Simulation summary

According to DFT-r2SCAN, Ce5CO4 (I4/m, No. 87) has a volume of 16.3 Å³ per atom. At the DFT-r2SCAN level, pyrochlore ytterbium stannate shows an energy of formation of -2.64 eV per atom. Measurements on Yb2Sn2O7 (Fd-3m) find a formation enthalpy of -3008 kJ/mol (drop solution calorimetry with the oxides' enthalpies). At the DFT (LDA) level, GaZr2C (P63/mmc, No. 194) shows a net moment of 0.00 μB per atom. At the evGW0 from r2SCAN level, SnAg2BaS4 (I222, No. 23) shows a least direct gap by evGW0 of 2.37 eV. At the DFT-r2SCAN level, RbSnIO6 (P6322) shows an energy of formation of -1.18 eV per atom. At the DFT-r2SCAN level, the (110) surface of HfZrRu2 (Fm-3m) (remark: on (110), next to Hf, Ru and Zr) shows an energy of H2O's fragments side by side in r2SCAN of -3.34 eV. At the DFT-HSE06 level, Sr2Ru3O8 (C2/m) shows a calculated band gap of 1.90 eV. At the DFT-r2SCAN level, BaMn3O6 (C2/m) shows a largest atomic moment of 3.23 μB, a magnetisation of 0.00 T and a lead of parallel spins over the best other order of -53 meV per magnetic atom.